[PBE] BaGa2As2 (P21/c), (010) surface, 20.2 Å film: theoretical direct gap E_g,dir = 0.745 eV
[RPBE] GaNi3, (111) thin film, slab thickness of about 8 Å: electronic DOS in a window of about ±0.2 eV centered on the Fermi energy = 0.951 states/eV per atom, spin polarization near the Fermi level = -44.54 %, largest single-site spin moment (m_max) = 0.299 Bohr magnetons
[rev-vdW-DF2] 2H-molybdenum ditelluride: volume = 26.5 A^3/atom; vs experimental value: volume 24.96 Å³/atom (diffraction)
[PBEsol] (100) Co5Ge2Si3 surface (C2/m), film thickness 6.0 Å: mean nearest-neighbour (NN) spacing = 2.301 Å, film thickness (nucleus to nucleus) = 4.931 Å, minimum nearest-neighbour distance = 2.172 Å
[revPBE+D3] zinc-blende aluminum nitride, point defect In_Al, 1 of 27 replaced: theoretical largest energy gap near the Fermi level = 3.211 eV, theoretical E_LUMO − E_HOMO = 3.211 eV; vs experimental value: undoped AlN (zincblende, F-43m): band gap 5.4 eV (0 K)
[LDA] (100) beta-gallium(III) oxide surface, film thickness 11.9 Å: E_vac − E_VBM = 7.35 eV
[revPBE+D3(BJ)] (001) gamma-lithium aluminum oxide surface, film thickness 9.4 Å: electron affinity (EA) = 2.27 eV
[PBEsol] (11-20) Si3CGe2 surface (P3m1), film thickness 7.3 Å: E_surf = 0.71 J/m²
[LDA] (110) B2 GaIr surface, film thickness 10.8 Å: work function = 5.26 eV
[vdW-DF-C09] heptascandium decachloride (Sc7Cl10) (C2/m), neutral point defect H_i, Cl-rich limit, 51-atom supercell (remark: doubtful: it includes the strain energy of another functional's geometry): E_f = -1.34 eV
[HSE06] ZrSSe (P3m1), nanosheet, 4L (remark: doubtful): electron affinity (EA) = 4.96 eV
[PBEsol] Ge2SSe (Cm): theoretical direct gap E_g,dir = 0.263 eV; vs experimental value: Ge2SSe (alloy, Pnma): smallest direct gap 1.38 eV (polarised absorption and photoreflectance)
[PBEsol] ZnMg2CdS2Se2 (Cmm2): orientationally averaged effective hole mass (harmonic average) = 0.413 mₑ, G_VRH = 18.87 GPa, Hill-averaged Young's modulus = 51.06 GPa, max. Γ phonon freq. (computed cell) = 337.7 cm⁻¹, mixing energy relative to CdZn3S2Se2 and CdMg3S2Se2 in the Cmm2 structure = 5.472 meV per atom, ν_VRH = 0.353
[B3LYP] β-silver(I) selenide, point defect Te_Se, 1 of 8 replaced (remark: doubtful): theoretical largest energy gap near the Fermi level = 0.493 eV, theoretical E_LUMO − E_HOMO = 0.493 eV; vs experimental value: undoped Ag2Se (P212121): band gap 0.07 eV (approximate)
[LDA] (010) Ni2GeSi surface (Pmc21), film thickness 11.5 Å: electronic DOS in a window of about ±0.2 eV centered on the Fermi energy = 0.515 states/eV per atom
[PBE] B2 RuZr (Pm-3m), (110) surface, 11.4 Å film: work function = 3.74 eV
[PBE] (001) PtCeSi2 surface (Cmcm), film thickness 6.4 Å: electronic DOS in a window of about ±0.2 eV centered on the Fermi energy = 1.876 states/eV per atom, spin polarization near the Fermi level = 50.08 %, largest single-site spin moment (m_max) = 0.665 Bohr magnetons
[PBE0] cotunnite-type barium hydride: theoretical direct gap E_g,dir = 5.133 eV
[PBE+D3(BJ)] 2H-tin(IV) sulfide, point defect Al_Sn, biaxial ε_∥ = -2.4% on (0001), 25% Al: a-axis length = 3.579 Å, unit cell dimension c = 5.487 Å, average bond length at the dopant site (6 nearest neighbors) = 2.434 Å, ΔV/V (per-atom volumes) = -7.281 %
[PET-OMAD-S (machine-learned potential)] Cu2Se3S (Pm): G_VRH = 22.95 GPa, Hill-averaged Young's modulus = 62.79 GPa, max. Γ phonon freq. (computed cell) = 355.3 cm⁻¹, mixing energy relative to CuS2 and CuSe2 in the Pnnm structure = 14.09 meV per atom
[PBEsol] CsNa2 (P63/mmc): electronic DOS in a window of about ±0.4 eV centered on the Fermi energy = 0.594 states/eV per atom
[HSE06@PBE] Sr2CN2Cl2 (C2/m): theoretical direct gap E_g,dir = 5.997 eV
[PBEsol] (110) AlSc4N5 surface (I4/m), film thickness 9.8 Å: theoretical direct gap E_g,dir = 0.897 eV
[HSE06@PBE] aluminium oxychloride (AlOCl) (Pmmn): theoretical band gap = 7.44 eV